{"formula": "TiAl3-type Pd3In", "sg": "I4/mmm", "xc": "GGA-PBEsol", "DOS within ~0.2 eV of EF [states/eV per atom]": 0.419, "average electron speed at the Fermi level [10⁵ m/s]": 6.293, "VRH shear modulus G [GPa]": 52.44, "Hill-averaged Young's modulus [GPa]": 142.9, "c11 [GPa]": 226.1, "c12 [GPa]": 128.4}
{"formula": "Sc2SeS", "sg": "P4/mmm", "xc": "GGA-PBEsol", "bulk modulus B [GPa]": 100}
{"formula": "CuAuGe2", "sg": "P-3m1", "xc": "GGA-PBEsol", "bulk modulus B [GPa]": 108}
{"formula": "aluminum nitride (AlN)", "case": "under uniaxial strain of +3% in the [1-100] direction", "xc": "WC", "hole effective mass mh* harmonically averaged over directions [m0]": 0.666}
{"formula": "Al2InSb2As", "sg": "I-4m2", "xc": "PET-OMat-S (machine-learned potential)", "frequency of the lowest Γ-point optical mode (negative values denote imaginary frequencies) [cm^-1]": 47.86, "Tr(κL)/3 at room temperature [W/m-K]": 10.67, "lattice contribution to the thermal conductivity normal to the c axis at room temperature [W/m-K]": 12.26, "average lattice thermal conductivity of the isotopically pure crystal at room temperature [W/m-K]": 10.74}
{"formula": "Hf2CN", "sg": "R-3m", "xc": "rev-vdW-DF2", "DOS within ~0.2 eV of EF [states/eV per atom]": 0.223, "average electron speed at the Fermi level [10⁵ m/s]": 9.183}
{"formula": "SnGeSSe", "sg": "R3m", "case": "+3% biaxial strain in the (0001) plane", "xc": "HSE06", "calculated E_gap [eV]": 0.35}
{"formula": "Al3NiPtIr", "sg": "P4mm", "xc": "SevenNet-l3i5 (machine-learned potential)", "c44 [GPa]": 50.99, "Voigt-Reuss-Hill Poisson ratio ν_VRH": 0.432, "longitudinal sound velocity vl (polycrystalline) [km/s]": 4.579, "transverse elastic wave velocity in the polycrystal [km/s]": 1.585, "θD^el [K]": 224.6}
{"formula": "antiperovskite CdNi3N", "case": "biaxial ε∥ = +1%, (001) plane", "xc": "GGA-PBEsol", "DOS within ~0.2 eV of EF [states/eV per atom]": 0.656, "free-carrier plasma energy averaged over all directions [eV]": 3.365, "bare in-plane plasma frequency ωp,ab [eV]": 3.342, "Drude plasma frequency for light polarized along c [eV]": 3.409, "direction-averaged resistivity scaling figure of merit (ρ0λ) [10⁻¹⁶ Ω m²]": 13.88, "resistivity–mean free path product in the basal plane [10⁻¹⁶ Ω m²]": 14.23}
{"formula": "WMoCV", "sg": "P3m1", "xc": "GGA-PBEsol", "resistivity–mean free path product in the basal plane [10⁻¹⁶ Ω m²]": 5.999, "ρ0 × λ (∥ c) [10⁻¹⁶ Ω m²]": 49.79}
{"formula": "RbLuSe2", "sg": "R-3m", "xc": "GGA-PBEsol", "volume [Å³/atom]": 28.5, "observed": "volume 29.06 Å³/atom (153 K, diffraction)"}
{"formula": "delta-titanium hydride", "sg": "Fm-3m", "xc": "GGA-PBEsol", "volume [Å³/atom]": 7.0, "observed": "volume 7.25 Å³/atom (diffraction)"}